TlTi5Se8 (C2/m): calculated and measured properties

Volume
- measured: 21.22 Å³/atom (diffraction)
- calculated, r2SCAN: 21.76 Å³/atom
- calculated, PET-MAD-S 1.6 (machine-learned potential): 21.69 Å³/atom
- calculated, LDA: 19.81 Å³/atom
- calculated, PBE: 21.58 Å³/atom